When a 2D form of Sn2TiS6 is calculated with HSE06 hybrid DFT, the calculated smallest direct gap is 1.543 eV.

When BaSrO2 [P4/mmm] is calculated with GW (G₀W₀@PBE), the calculated smallest direct gap is 3.591 eV.

We ran HSE06 hybrid DFT on LiHS [Ama2] and found that its calculated smallest direct gap is 4.625 eV.

When NaNbS2 [P63/mmc] is calculated with HSE06@PBE, the calculated smallest direct gap is 1.827 eV.

We ran HSE06 hybrid DFT on CdHgZnSe3 [P3m1] and found that its calculated smallest direct gap is 0.478 eV.

We ran GW (G₀W₀@PBE) on ZrSiC2 [P3m1] and found that its calculated smallest direct gap is 1.603 eV.

When Al8P7As [Cm] is calculated with r2SCAN meta-GGA, the calculated smallest direct gap is 1.870 eV.

When Y4Sc2InBN8 [Pm] is calculated with r2SCAN meta-GGA, the calculated smallest direct gap is 1.529 eV.

We ran PBE+D3 on MgZnO2 [P3m1] (at 10 GPa) and found that its calculated smallest direct gap is 1.840 eV. Measurements on MgZnO2 (alloy, P63mc) find a band gap of 4.5 eV (film).

When Sc2AlGa3N6 [Cm] (at 1.5 GPa) is calculated with HSEsol, the calculated smallest direct gap is 3.131 eV.

We ran PBEsol0 on Cd4S3Te [P3m1] (-1.2% biaxial strain in the (0001) plane) and found that its calculated smallest direct gap is 0.985 eV.

When CdI2-type HfSe2 (+0.8% biaxial strain in the (0001) plane) is calculated with B3PW91, the calculated smallest direct gap is 2.566 eV. As measured, unstrained HfSe2 (1T, P-3m1) has a smallest direct gap of 2.02 eV (reflectivity).

We ran DFT-LDA on MgGeO2 [P4mm] (at 3 GPa) and found that its calculated smallest direct gap is 1.924 eV.

We ran HSEsol on HfSSe [P-3m1] and found that its calculated smallest direct gap is 1.695 eV.

When K2PbWF12 [Cmmm] is calculated with GGA-PBE, the calculated smallest direct gap is 2.035 eV.

When Cu3TaSe4 [P-43m] is calculated with PBEsol0, the calculated smallest direct gap is 3.519 eV.

When a 2D form of CdI2 (+0.8% biaxial strain in its plane) is calculated with GGA-PBEsol, the calculated smallest direct gap is 2.657 eV.

When Sr2HfPbO6 [Fm-3m] (at 5 GPa) is calculated with HSE03, the calculated smallest direct gap is 4.391 eV.

We ran GGA-PBEsol on ferroelectric LiNbO3 [R3c] and found that its calculated smallest direct gap is 3.518 eV. Experiment gives LiNbO3 (R3c) a smallest direct gap of 4.0 eV (single crystal, 298 K, direct transition).

When Pb6S5Se [P-3m1] (+1.2% biaxial strain in the (0001) plane) is calculated with DFT-LDA, the calculated smallest direct gap is 0.323 eV.

When BaSrPb2O6 [Imm2] (+3% shear strain between [100] and [010]) is calculated with PBE0@PBE, the calculated smallest direct gap is 1.479 eV.

We ran HSE06+D3(BJ) on ZnSe [P4/nmm] (+1.5% biaxial strain in the (001) plane) and found that its calculated smallest direct gap is 2.373 eV. As measured, unstrained ZnSe (F-43m) has a band gap of 2.69 eV (bulk, UV-Vis absorption).

We ran PBE0@PBE on Mg2LaTe3F [P-6m2] (+1.6% biaxial strain in the (0001) plane) and found that its calculated smallest direct gap is 3.244 eV.

We ran HSE06@PBE on HgZnS2 [P3m1] and found that its calculated smallest direct gap is 0.964 eV.